[PBE+U] Ba2Sr2Mn3F14 (P-62m): cell parameter a = 6.999 Å, cell parameter along the c axis = 7.688 Å
[GFN1-xTB (tight binding)] Al4PAs3 (Pmm2): volume per atom = 21.5 Å³/atom
[MACE-MPA-0 (machine-learned potential)] TaW2N3 (P-62c): lowest optical-branch frequency at the BZ center (negative for an imaginary mode) = 102.2 cm⁻¹
[DFT-PBEsol] CoNiF4 (P21/c): total magnetic moment per atom = 0.00 Bohr magnetons per atom
[optB88-vdW] TaHfSe4 (P2/m): computed E_g = 0.00 eV
[rev-vdW-DF2] BaHgF4 (R-3m): average electron effective mass = 0.57 m₀
[DFT-PBEsol] ScNbO4 (P-4m2): volume per atom = 10.4 Å³/atom
[DFT-PBEsol] In2AlN3 (P-3m1): lowest optical-branch frequency at the BZ center (negative for an imaginary mode) = 113.7 cm⁻¹
[PET-MAD-S 1.6 (machine-learned potential)] D022 MoAl3: elastic tensor component C11 = 157.5 GPa, elastic tensor component C12 = 184.2 GPa, elastic tensor component C13 = 58.88 GPa, elastic tensor component C33 = 271.2 GPa, elastic tensor component C44 = 94.43 GPa
[DFT-PBEsol] Na2PdC2 (P-3m1): volume per atom = 17.9 Å³/atom
[DFT (r2SCAN)] TiNb3O8 (Immm): longest Ti–X distance (X = first-shell neighbor) = 1.993 Å
[DFT-PBE] BaSrTa2O6 (Amm2), at 4 GPa: longest O–X distance (X = first-shell neighbor) = 2.103 Å, dilatation ΔV/V = -2.620 %
[DFT-PBE] Ga3AlN4 (Cm), biaxial ε_∥ = +1%, (001) plane: cell parameter a = 10.69 Å, lattice parameter b = 3.223 Å, cell parameter along the c axis = 10.98 Å, mass density = 5.221 g/cc, average nearest-neighbor distance = 1.946 Å, d_min(N–first shell) = 1.912 Å
[DFT-PBE] half-Heusler hafnium nickel stannide, uniaxial [111] strain of -3%: strain-induced change in total energy = 10.44 meV atom⁻¹, uniaxial normal stress (compression negative) = -5.847 GPa
[DFT (LDA)] Pb3ZrTi2O9 (Cm): hole effective mass (harmonic mean over directions) = 0.509 m₀
[DFT-PBE] LaCu2 (P6/mmm): volume per atom = 20.9 Å³/atom; vs measured: volume 20.81 Å³/atom (diffraction)
[MACE-MPA-0 (machine-learned potential)] In2AlAsSb2 (P3m1), biaxial ε_∥ = +0.8%, (0001) plane: volume per atom = 31.9 Å³/atom
[PET-OMat-S (machine-learned potential)] Ti4MoCN4 (R3m): elastic tensor component C44 = 151.4 GPa, Poisson's ratio (Hill) = 0.274, longitudinal acoustic velocity (polycrystalline average) = 8.807 km/s, polycrystalline transverse sound velocity = 4.915 km/s, Θ_D (elastic) = 760.9 K
[optB88-vdW] LiAgCl2 (R-3m), +0.8% uniaxial strain along [1-100]: volume per atom = 19.7 Å³/atom
[PBE+D3(BJ)] CuInO2 (P4mm) (remark: doubtful): ⟨v_F⟩ = 5.665 10⁵ m/s
[PBE+D3(BJ)] TiMoTe4 (Pmn21): volume per atom = 24.4 Å³/atom
[PBE+D3(BJ)] zinc germanium dinitride (P-6m2), at 12 GPa: density of states N(E) averaged over approximately E_F ± 0.2 eV = 0.285 states/eV per atom, ⟨v_F⟩ = 4.033 10⁵ m/s
[DFT-PBEsol] Co3NiGeSi3 (Pm): E_form = -0.54 eV atom⁻¹
[SevenNet-0 (machine-learned potential)] Ba2HfRuO6 (P4/mmm), biaxial ε_∥ = -1.6%, (001) plane (remark: not the ground state): strain-induced change in total energy = 6.603 meV atom⁻¹, mean in-plane normal stress in the tension-positive convention = -4.756 GPa